First-principles data

| formula | space group | system | theory | average volume per atom [Å^3/atom] | experiment |
|---|---|---|---|---|---|
| cubic BaZrO3 | Pm-3m | -1.5% biaxial strain in the (001) plane | PBEsol | 14.6 | unstrained BaZrO3 (Pm-3m): volume 14.73 Å³/atom (diffraction) |
| Cu | Fm-3m, No. 225 | - | PBEsol | 11.4 | volume 11.81 Å³/atom (diffraction) |